First-principles data

Q: What does DFT-PBE give for SrIn2As2 (No. 194)?
A: The formation enthalpy is -0.6 eV atom⁻¹.

Task: estimate the rev-vdW-DF2 result for Fe2Ge3 (No. 116).
Answer: calculated band-gap energy 0.1 eV

Q: What does AM05 give for B3 beryllium telluride?
A: The formation enthalpy is -0.3 eV atom⁻¹.

Task: estimate the r2SCAN0 result for Ba3Bi2TeO9 (No. 165).
Answer: unit cell dimension a 6.176 Å and c 14.731 Å
In the lab, it shows a = 6.183, c = 14.864 Å (diffraction).